First-principles data

Within PBEsol, W2MoCo3 [Pmm2] (at 3 GPa) is found to have a volume of 12.7 Å³/atom.

C18H10Cl2N2O4 [#14] (under an applied pressure of 6 GPa) was studied in r2SCAN+D3(BJ), where its volume equals 8.3 Å³/atom. Experimentally, C18H10Cl2N2O4 (P21/c) at ambient pressure has a volume of 10.73 Å³/atom (300 K, diffraction).

Cd3S2Se [P-4m2] was studied in Stillinger-Weber (force field), where its volume equals 25.8 Å³/atom.

C16H28CuN2O2 [C2/c] was studied in rVV10 (remark: doubtful: the cell isn't fully relaxed), where its volume equals 8.6 Å³/atom. Experiment gives it a volume of 9.14 Å³/atom (173 K, diffraction).

Cs2K3AuO2Te [#115] was studied in r²SCAN, where its volume equals 33.9 Å³/atom.

InAl2P2Sb [Imm2] was studied in HSE06, where its volume equals 24.8 Å³/atom.

UO2Br [#63] ([100] axis strained uniaxially by +1.6%) was studied in r2SCAN+D3(BJ), where its volume equals 21.1 Å³/atom. Experimentally, unstrained UO2Br (Cmcm) has a volume of 20.63 Å³/atom (diffraction).

Y5InN6 [#10] was studied in PET-MAD-S 1.6 (machine-learned potential), where its volume equals 14.4 Å³/atom.

Within PET-OMat-S (machine-learned potential), ZrWCr4 [#51] is found to have a volume of 14.0 Å³/atom.

P [#166] ([0001] axis strained uniaxially by -1.2%) was studied in HSE06+D3, where its volume equals 28.2 Å³/atom. In the lab, unstrained P (Cmce) shows a volume of 19.03 Å³/atom (293 K, diffraction).

Within HSE06+D3, HgInTeI [P3m1] (+1.6% biaxial strain in the (0001) plane) is found to have a volume of 38.0 Å³/atom.

Within PBEsol, wolframite-type NiMoO4 [P2/c] (at 10 GPa) is found to have a volume of 9.7 Å³/atom.

ordered Zr0.5Ti0.5SeHBr [#160] ((0001) plane strained biaxially by -2.25%) was studied in r2SCAN+D3(BJ), where its volume equals 17.2 Å³/atom.

Within PBEsol, TaTi2C [#65] is found to have a volume of 14.0 Å³/atom.

Within PBEsol, BaScSiF [P4/nmm] is found to have a volume of 24.4 Å³/atom.

Ga2Se2Te [#109] ((100) plane strained biaxially by +0.5%) was studied in HSE06, where its volume equals 29.6 Å³/atom. Measurements on unstrained Ga2Se2Te (I41md) find a volume of 28.26 Å³/atom (diffraction).